We ran DFT (PBEsol) on ordered Sc₂In₀.₅Ga₀.₅S in P6̄m2, #187 (m/n superlattice, m = 1, n = 1) and found that its formation energy is -1.28 eV/atom.
We ran DFT (r2SCAN) on CoNiCuSn in Pm, #6 (m/n superlattice, m = 2, n = 2) (remark: doubtful: it includes the strain energy of another functional's geometry) and found that its formation energy is 0.05 eV/atom.
When a 2D sheet of SnZnS₂ is calculated with SevenNet-l3i5 (machine-learned potential) (remark: doubtful: it includes the strain energy of another functional's geometry), the formation energy is -0.46 eV/atom.
When In4SbAs2P in Cm (1 + 1 superlattice) is calculated with DFT (PBEsol), the formation energy is -0.13 eV/atom.
When CePtSi in I4₁md, #109 is calculated with optB86b-vdW (remark: doubtful: it includes the strain energy of another functional's geometry), the formation energy is -1.07 eV/atom.
When Ba₃Ca₃S₅ in C2/m, #12 (m/n superlattice, m = 2, n = 2) is calculated with DFT (r2SCAN), the formation energy is -2.13 eV/atom.
We ran DFT (r2SCAN) on Zr₈Rh₂CuAg in Pmma, #51 (m/n superlattice, m = 2, n = 2) and found that its formation energy is -0.35 eV/atom.
When ordered Sr₃Sn₀.₅Si₀.₅O in P4/mmm, #123 (m/n superlattice, m = 2, n = 2) is calculated with N12, the formation energy is -1.28 eV/atom.
We ran rev-vdW-DF2 on Ge₂BiAsSe₂ in P2₁/m, #11 (m/n superlattice, m = 2, n = 2) and found that its formation energy is -0.05 eV/atom.
We ran BEEF-vdW on MoIr₂Co in Ama2, #40 (remark: doubtful: it includes the strain energy of another functional's geometry) and found that its formation energy is -0.21 eV/atom.
We ran DFT (PBEsol) on AlB2-type WB2 in P6/mmm and found that its formation energy is -0.13 eV/atom.
When D023 zirconium trialuminide is calculated with PET-OMat-S (machine-learned potential), the formation energy is -0.47 eV/atom. As measured, it has a formation enthalpy of -0.535 eV per atom (at 298 K, by solution calorimetry).
When rutile VO2 in P42/mnm is calculated with DFT (PBEsol), the formation energy is -2.44 eV/atom. As measured, VO2 (P42/mnm) has a formation enthalpy of -2.46 eV/atom (tetragonal).
When HgGeSb₂ in I4̄2d, #122 is calculated with SevenNet-l3i5 (machine-learned potential), the formation energy is 0.08 eV/atom.
We ran PET-MAD-S 1.6 (machine-learned potential) on Hf3Zr3Ge2N in P-31m (2 + 2 superlattice) and found that its formation energy is -0.56 eV/atom.
When ordered AgAl₀.₅Ga₀.₅S₂ in P3m1, #156 (m/n superlattice, m = 1, n = 1) is calculated with DFT (r2SCAN), the formation energy is -0.68 eV/atom.